{"formula": "MoB4", "sg": "Immm", "xc": "WC", "DOS near E_F (about ±0.4 eV) [states/eV per atom]": 0.101}
{"formula": "Hf2ZrCB2", "sg": "P3m1", "xc": "PET-OMat-S (machine-learned potential)", "c44 [GPa]": 129.4, "frequency of the highest optical mode at Γ in the computed cell [cm-1]": 561.0}
{"formula": "BiSbSe3", "case": "2D slab, bilayer, 180° twist, Se on top of Se", "xc": "PBE+D4", "theoretical band gap E_g [eV]": 0.53}
{"formula": "Ta2MoWN4", "sg": "P-6m2", "case": "superlattice period 2 + 2", "xc": "PW91", "theoretical band gap E_g [eV]": 0.00}
{"formula": "H2CaCdO2Cl2", "sg": "P3m1", "case": "superlattice period 3 + 3", "xc": "r²SCAN+D3(BJ)", "remark": "doubtful", "directionally averaged hole effective mass (harmonic mean) [m0]": 2.668}
{"formula": "FeNiSeTe", "sg": "P-6m2", "case": "superlattice period 4 + 4", "xc": "PET-OMat-S (machine-learned potential)", "volume per atom [Å3/atom]": 17.6}
{"formula": "Cd3ZnS2TeSe", "sg": "Pm", "case": "superlattice period 1 + 1", "xc": "PW91", "remark": "doubtful: the gap is so narrow that the bands may be crossed or inverted", "theoretical band gap E_g [eV]": 0.06}
{"formula": "Sn2SiGeC4", "sg": "P3m1", "case": "3 + 3 superlattice", "xc": "PBE", "electron effective mass [m0]": 0.39}
{"formula": "Mn2FePdNi4", "sg": "P-4m2", "case": "superlattice period 1 + 1", "xc": "MACE-MPA-0 (machine-learned potential)", "volume per atom [Å3/atom]": 12.3}
{"formula": "HfZr3C2N2", "sg": "Cmmm", "case": "superlattice period 1 + 1", "xc": "PBEsol", "volume per atom [Å3/atom]": 12.1}
{"formula": "SnSSe", "case": "2D slab, bilayer, 180° twist, S on top of S", "xc": "LDA", "theoretical direct band gap [eV]": 0.973}
{"formula": "LiAgPdO2", "sg": "Imm2", "xc": "SevenNet-0 (machine-learned potential)", "volume per atom [Å3/atom]": 12.8}
{"formula": "ordered GaTe0.5Se0.5", "case": "2D slab", "xc": "PBE+D3(BJ)", "remark": "doubtful", "IP [eV]": 5.08}
{"formula": "InSe", "case": "2D slab, bilayer, one layer rotated by 180°, Se directly above In", "xc": "HSE06", "IP [eV]": 6.13}
{"formula": "SrLaPd4Ge4", "sg": "P4/mmm", "case": "superlattice period 1 + 1", "xc": "LAK", "DOS near E_F (about ±0.4 eV) [states/eV per atom]": 0.547}
{"formula": "Mo2PtAg", "sg": "Pmm2", "xc": "MACE-MPA-0 (machine-learned potential)", "enthalpy of formation [eV/atom]": 0.12}
{"formula": "Ti6AlInC2", "sg": "Pmma", "case": "2 + 2 superlattice", "xc": "PET-OMAD-S (machine-learned potential)", "Hill shear modulus [GPa]": 85.61, "E_VRH [GPa]": 215.2}
{"formula": "ordered InSe0.5S0.5", "case": "2D slab, bilayer, one layer rotated by 180°, Se directly above S", "xc": "LDA", "theoretical band gap E_g [eV]": 1.16}
{"formula": "ScInO3", "sg": "P-3m1", "case": "superlattice period 2 + 2", "xc": "MACE-MPA-0 (machine-learned potential)", "volume per atom [Å3/atom]": 12.1}
{"formula": "PtS2", "case": "2D slab", "xc": "r²SCAN+D3(BJ)+SOC", "EA [eV]": 4.56}
{"formula": "TiWV2O8", "sg": "P2", "case": "superlattice period 2 + 2", "xc": "PBEsol", "enthalpy of formation [eV/atom]": -2.51}
{"formula": "cubic SrF2", "experiment": "volume 16.26 Å³/atom (diffraction)", "xc": "PET-MAD-S 1.6+D3(BJ) (machine-learned potential)", "volume per atom [Å3/atom]": 16.1}
{"formula": "rhombohedral NiSe", "experiment": "NiSe (P63/mmc): volume 15.51 Å³/atom (diffraction)", "xc": "PET-OMat-S (machine-learned potential)", "volume per atom [Å3/atom]": 16.1}
{"formula": "Ga2SeS", "case": "sheet, two layers, turned 180°, Se over S", "xc": "PBE+D3(BJ)", "theoretical band gap E_g [eV]": 1.80}
{"formula": "Ga3SbPAs", "sg": "Pm", "case": "superlattice period 2 + 2", "xc": "PBEsol+D3(BJ)", "electron effective mass [m0]": 0.05}
{"formula": "rock-salt CdS", "sg": "Fm-3m", "experiment": "CdS (F-43m): volume 24.81 Å³/atom (diffraction)", "xc": "PBE", "volume per atom [Å3/atom]": 20.8}
{"formula": "cubic perovskite CsPbBr3", "xc": "PBEsol+D3", "electron effective mass [m0]": 0.17}
{"formula": "TaSe2", "case": "2D slab, bilayer, one layer rotated by 180°, Se directly above Ta", "xc": "LDA", "DOS near E_F (about ±0.2 eV) [states/eV per atom]": 0.817}
{"formula": "HfZrNb2N4", "sg": "Pmc21", "case": "superlattice period 2 + 2", "xc": "r2SCAN", "DOS near E_F (about ±0.4 eV) [states/eV per atom]": 0.370}
{"formula": "Ge4S3Se4Te", "sg": "P3m1", "xc": "rev-vdW-DF2", "enthalpy of formation [eV/atom]": -0.16}
{"formula": "KTaO3", "sg": "Amm2", "experiment": "KTaO3 (cubic, Pm-3m): density 7.015 g/cm³ (single crystal)", "xc": "PBE", "calculated density [g/cm^3]": 6.795, "⟨d_NN⟩ [Å]": 2.149, "unit-cell parameter a [Å]": 4.026, "length of lattice vector b [Å]": 5.703, "unit-cell parameter c [Å]": 5.705, "Ta–neighbour distance averaged over the 6 closest atoms [Å]": 2.016}
{"formula": "Zn4SSe2Te", "sg": "I-42m", "xc": "MACE-MPA-0 (machine-learned potential)", "bulk modulus K [GPa]": 56}